DFT results

[PET-OMat-S (machine-learned potential)] CrCu₅As (P4/mmm, No. 123) (remark: not the ground state; doubtful: it relaxed to a cell whose proportions differ from the given one's by over 8%): K_0 = 105 GPa
[HSE06+D3(BJ)] InGaS₃ (Cmc2₁, No. 36), uniaxially strained by +1% along [001]: computed electronic band gap = 2.75 eV [experiment: unstrained InGaS3 (P61): band gap = 2.73 eV (imaging spectroscopic ellipsometry)]
[HSE06+D3] ordered GaSe₀.₇₅S₀.₂₅ (P6₃mc, No. 186): lattice parameter a = 3.708 Å, length of lattice vector c = 32.01 Å, mass density = 4.774 g/cm^3, average nearest-neighbor distance = 2.422 Å, distance from gallium to the closest atom in its first coordination shell = 2.364 Å, maximum first-shell Ga–neighbour separation r_max = 2.449 Å
[DFT (PBEsol)] SrNiPdSi (P-6m2, No. 187): near-Fermi-level density of states (DOS, window half-width ≈ 0.2 eV) = 0.551 states/eV per atom, total energy with respect to the R3m structure = -1.25 meV/atom
[rVV10] VHf₃S₄Te₄ (P3m1, No. 156), sheared by +2.4% between the [11-20] and [0001] axes: magnetic moment = 0.10 μB/atom
[DFT (PBEsol)] LaMnTiSn2 (I-4m2) (remark: doubtful): enthalpy of formation = -0.35 eV per atom
[PET-OMat-S (machine-learned potential)] MnFe₃Pb₄ (R3, No. 146): cell volume per atom = 20.2 A^3/atom
[hybrid DFT (HSE06)] AgCu₃ (C2/m, No. 12), +1.2% isotropic strain within the (001) plane: computed electronic band gap = 0.00 eV
[DFT (r2SCAN)] Na₂PdS₂ (Cmc2₁, No. 36): computed min. direct gap = 1.667 eV
[r2SCAN+rVV10] LaCrO3 (R-3c): largest atomic spin magnetic moment = 2.741 μB [experiment: LaCrO3 (Pnma): ordered moment = 2.8 μB (powder, for Cr, neutron diffraction)]
[PBEsol+DMFT] MoIrCo₆ (P4/mmm, No. 123): maximum PM-phase persistent d-shell moment = 0.488 μB, maximum short-time (τ = 0) d-shell moment = 1.757 μB, quasiparticle mass enhancement = 1.598
[DFT (PBEsol)] PbZn₂O₃ (Immm, No. 71), at a pressure of 10 GPa: effective mass of electrons = 0.95 m_e